## B2NAs (No. 115), under biaxial strain of +1% in the (110) plane
LDA results
atomic volume: 9.4 Å3/atom

## HfMoN2 (P-3m1), +0.8% biaxial strain in the (10-10) plane
r2SCAN results
atomic volume: 11.0 Å3/atom

## cobalt monosilicide (CoSi) (No. 194)
PBE results
atomic volume: 12.4 Å3/atom

## Ga5InAs5Sb (No. 156), under biaxial strain of +2.4% in the (0001) plane
r2SCAN results
atomic volume: 25.7 Å3/atom

## NbZr2HfO8 (No. 115), under biaxial strain of -1.5% in the (001) plane
PBE results
atomic volume: 11.0 Å3/atom

## HInO2 (No. 31), under biaxial strain of -2.4% in the (001) plane
PBE results
atomic volume: 10.1 Å3/atom
lab value: unstrained HInO2 (Pmn21): volume 9.80 Å³/atom (diffraction)

## ordered Ge0.5Si0.5O2 (No. 69)
PBE results
atomic volume: 19.7 Å3/atom

## CoFe8Mn3 (No. 155), uniaxial [1-100] strain of -2.25%
PBEsol results
atomic volume: 9.8 Å3/atom

## silicon (Si)
LDA results
atomic volume: 19.6 Å3/atom
lab value: volume 20.02 Å³/atom (diffraction)

## stannite SnCdCu2Te4
PBE+D3(BJ) results
atomic volume: 30.2 Å3/atom

## PdLi2O2 (No. 12)
MACE-MPA-0 (machine-learned potential) results
atomic volume: 10.8 Å3/atom
lab value: PdLi2O2 (Immm): volume 10.41 Å³/atom (diffraction)

## W3MoSi8 (C2/m), +0.75% uniaxial strain along [010]
MACE-MPA-0 (machine-learned potential) results
atomic volume: 13.6 Å3/atom

## GaBP2 (No. 160), under biaxial strain of +0.8% in the (0001) plane
PBE results
atomic volume: 16.3 Å3/atom

## α-silicon nitride, uniaxial [11-20] strain of -2.4%
PET-OMat-S (machine-learned potential) results
atomic volume: 10.5 Å3/atom
lab value: unstrained Si3N4 (P31c): volume 10.49 Å³/atom (diffraction)

## TiZr2GeO8 (No. 8), under biaxial strain of -2.4% in the (010) plane
SevenNet-0 (machine-learned potential) results
atomic volume: 13.3 Å3/atom

## rock-salt LaAs (Fm-3m), +1% uniaxial strain along [111]
revPBE+D3(BJ) results
atomic volume: 28.5 Å3/atom
lab value: unstrained LaAs (Fm-3m): volume 29.09 Å³/atom (diffraction)

## Zn2MgSe3 (No. 44), uniaxial [001] strain of +4.5%
r2SCAN results
atomic volume: 24.1 Å3/atom

## HfGe (No. 63)
PBE results
atomic volume: 21.0 Å3/atom

## HfSnPb2O6 (No. 160), uniaxial [11-20] strain of -1.5%
PBE results
atomic volume: 14.4 Å3/atom

## barium plumbate (BaPbO3) (No. 74), C2/m starting geometry
MACE-MPA-0 (machine-learned potential) results
atomic volume: 16.4 Å3/atom
lab value: volume 15.44 Å³/atom (diffraction)

## In2SSe2 (P-3m1), +2% biaxial strain in the (0001) plane
r2SCAN+D3(BJ) results
atomic volume: 25.4 Å3/atom

## TaPb2ScO6 (No. 38), uniaxial [001] strain of +0.5%
WC results
atomic volume: 13.5 Å3/atom

## Zr3Si3N8 (No. 174), under biaxial strain of -1.6% in the (0001) plane
PET-MAD-S 1.6 (machine-learned potential) results
atomic volume: 13.2 Å3/atom

## ThAs (Pm-3m)
PET-OMat-S (machine-learned potential) results
atomic volume: 24.5 Å3/atom
lab value: ThAs (Fm-3m): volume 26.62 Å³/atom (diffraction)

## Ru2Ta4N3 (No. 12)
PBEsol results
atomic volume: 12.5 Å3/atom

## CuNi3 (No. 65)
MACE-MPA-0 (machine-learned potential) results
atomic volume: 11.2 Å3/atom

## Ga4PN3 (No. 215), at a pressure of 15 GPa
PBE results
atomic volume: 12.6 Å3/atom

## ordered Si0.5Ge0.5 (No. 51)
PBE results
atomic volume: 21.9 Å3/atom

## Al5BAs6 (No. 156)
r2SCAN results
atomic volume: 21.4 Å3/atom

## tetragonal perovskite PTO, under biaxial strain of -2% in the (001) plane
PBE results
atomic volume: 14.0 Å3/atom
lab value: unstrained PbTiO3 (P4mm): volume 12.66 Å³/atom (90 K, diffraction)

## Al2RuCo (No. 225)
PBE results
atomic volume: 12.6 Å3/atom

## ordered Sn0.5Ge0.5Pb7 (No. 115)
PBE results
atomic volume: 42.2 Å3/atom